Computed values

ordered Ag2Si0.5Ge0.5S3 (space group P1) by AM05 -> formation energy from the elements -0.32 eV per atom
TiBiO3 (space group R-3c) by r2SCAN -> density 8.367 g/cm³, mean NN distance 2.097 Å, unit-cell parameter a 5.737 Å, cell length c 12.74 Å, average distance from the Bi site to its 6 nearest neighbors 2.563 Å
Pd3Al (space group Pm-3m) by r2SCAN -> C44 90.20 GPa, ν_H 0.359, longitudinal acoustic velocity (polycrystalline average) 5.131 km/s, aggregate shear-wave velocity V_S 2.403 km/s, Debye temperature derived from elastic moduli 330.0 K
MnIr2Al3 (space group P4/mmm), biaxial ε_∥ = -3.6%, (110) plane by vdW-DF-cx -> average DOS within approximately ±0.2 eV of the Fermi level 0.425 states/eV per atom, spin polarisation near the Fermi level -67.91 %, maximum site-projected spin moment 1.445 Bohr magnetons
ordered Cd0.5Zn0.5S0.25Se0.75 (space group R3m) by HSE06 -> theoretical minimum vertical band gap 1.620 eV
ordered Hf0.5Zr0.5CuGa (space group P-6m2), -0.5% axial strain in the [0001] direction by r2SCAN -> mean transverse strain ε_trans 0.155 %
PdAu6In2 (space group C2/m) by SevenNet-l3i5 (machine-learned potential) -> formation energy from the elements -0.19 eV per atom
Na2CuCl3 (space group I4/mmm) by HSE06 -> theoretical minimum vertical band gap 3.866 eV
HfSe2 (space group Pnma) by MS2 -> theoretical minimum vertical band gap 0.399 eV; vs expt.: HfSe2 (1T, P-3m1): smallest direct gap = 2.02 eV (reflectivity)
TaAs (space group I41md) by r2SCAN+D3(BJ)-ATM -> theoretical bandgap energy 0.00 eV
InGaO3 (space group C2/c) by PBEsol -> effective mass of electrons 0.20 m_e
AgFeSnSe4 (space group Imma), biaxial ε_∥ = -1%, (001) plane by HSEsol -> magnetic moment 0.14 μB per atom
Zn2VSe4 (space group I-4), biaxial ε_∥ = -1.2%, (001) plane by r2SCAN -> average DOS within approximately ±0.2 eV of the Fermi level 0.346 states/eV per atom, spin polarisation near the Fermi level 100 %, maximum site-projected spin moment 1.246 Bohr magnetons, E_strain 1.325 meV per atom, mean in-plane stress (negative in compression) -0.650 GPa
Ca8Li6AlCd (space group Cmmm) by PBEsol -> volume 28.7 Å^3/atom
Ca5Pb4Al (space group P4/mmm) by WC -> average DOS within approximately ±0.2 eV of the Fermi level 0.415 states/eV per atom
δ′-Ti2N, biaxial ε_∥ = +2.25%, (110) plane by r2SCAN -> unit-cell parameter a 4.146 Å, cell length c 9.063 Å, density 4.683 g/cm³, mean NN distance 2.076 Å, min. Ti–1NN distance 2.076 Å, first-shell Ti bond distance (max.) 2.082 Å; vs expt.: unstrained Ti2N (I41/amd): a = 4.149, c = 8.786 Å (powder neutron diffraction); unstrained Ti2N (P42/mnm): density = 4.913 g/cm³ (X-ray density)